crystal & symmetry & case & method & remark & result & measured \\
\hline
ScMn3Pb2 & P-3m1 & - & DFT-LDA & not the ground state & density of states within about 0.4 eV of the Fermi level 1.078 states/eV per atom; spin polarisation near the Fermi level 15.29 %; largest spin moment on one atom 1.928 μB & - \\
MgSnO2 & I4mm & +0.5% biaxial strain in the (100) plane & B3LYP & - & calculated band gap 3.4 eV & - \\
Zn$_4$TiZr & F-43m & +2.25% biaxial strain parallel to (001) & PET-OMat-S (machine-learned potential) & - & lowest optical phonon at the zone centre (negative if imaginary) 88.51 cm⁻¹ & - \\
Nb & Fd-3m & - & GGA-PBEsol & - & electrons' mean free path at 300 K 3.963 nm & - \\
Co$_3$Si & Pm-3m & +1.5% biaxial strain in (111), no Poisson relaxation & HSE & without LO-TO splitting & highest zone-center phonon frequency 298 cm⁻¹ & - \\
zinc-blende GaSb & - & at 1 GPa & GGA-PBEsol & - & Poisson's ratio (Hill average) 0.262; longitudinal speed of sound in a polycrystal 4.203 km/s; transverse speed of sound in a polycrystal 2.388 km/s; elastic Debye temperature 260.3 K & GaSb (F-43m) at ambient pressure: Poisson's ratio = 0.248 (isotropic average of measured elastic constants), longitudinal speed of sound = 4.3 km/s, transverse speed of sound = 2.52 km/s; GaSb (zincblende, F-43m) at ambient pressure: Debye temperature = 269 K (calorimetric, low-temperature limit) \\
HgLi$_2$I$_4$ & P-42m & - & DFT-LDA & - & hole mass (harmonic mean over directions) 0.503 m_e; shear modulus (Hill average) 6.13 GPa; Young's modulus (Hill average) 16.43 GPa; elastic constant C11 21.23 GPa; elastic constant C12 13.58 GPa & - \\
InGa6P7 & Imm2 & - & GGA-PBEsol & - & longitudinal speed of sound in a polycrystal 5.862 km/s; transverse speed of sound in a polycrystal 3.386 km/s; elastic Debye temperature 407.0 K & - \\
AgAu$_2$Cu$_2$ & C2/c & -0.75% biaxial strain parallel to (001) & r2SCAN+SOC & - & density of states within about 0.2 eV of the Fermi level 0.260 states/eV per atom & - \\
CoPt2Ni & P2/m & +2.4% biaxial strain in the (001) plane, other dimensions held & HSE12 & - & density of states within about 0.2 eV of the Fermi level 0.344 states/eV per atom; spin polarisation near the Fermi level -21.24 %; largest spin moment on one atom 2.338 μB; energy relative to the unstrained cell 22.91 meV/atom; mean in-plane stress, positive in tension 10.15 GPa & - \\
Li2SnSe3 & Imm2 & - & GGA-PBEsol & - & bulk modulus 29 GPa & - \\
RhAsSe & P2$_1$3 & at 10 GPa & rev-vdW-DF2 & - & calculated smallest direct gap 1.402 eV & - \\
CdI2-type SnSe$_2$ & - & - & PET-MAD-S 1.6+D3(BJ) (machine-learned potential) & - & mean lattice thermal conductivity at 300 K 5.404 W/(m K); lattice thermal conductivity across the c axis at 300 K 7.552 W/(m K); lattice thermal conductivity along the c axis at 300 K 1.107 W/(m K); mean lattice thermal conductivity at 300 K with a single isotope of each element 5.495 W/(m K) & thermal conductivity = 0.9 W/(m K) (single crystal, along c, 300 K, laser flash), thermal conductivity = 6.9 W/(m K) (single crystal, in the basal plane, 300 K, laser flash) \\
SnNbSe$_2$ & P-6m2 & - & N12 & - & volume 23 Å³ per atom & - \\
Mg5ZnS2Te4 & P3m1 & +1.2% biaxial strain in the (0001) plane & HSE & without LO-TO splitting & highest zone-center phonon frequency 371 cm⁻¹ & - \\
TiRuAl2 & F-43m & - & WC & - & hole mass (harmonic mean over directions) 0.610 m_e & - \\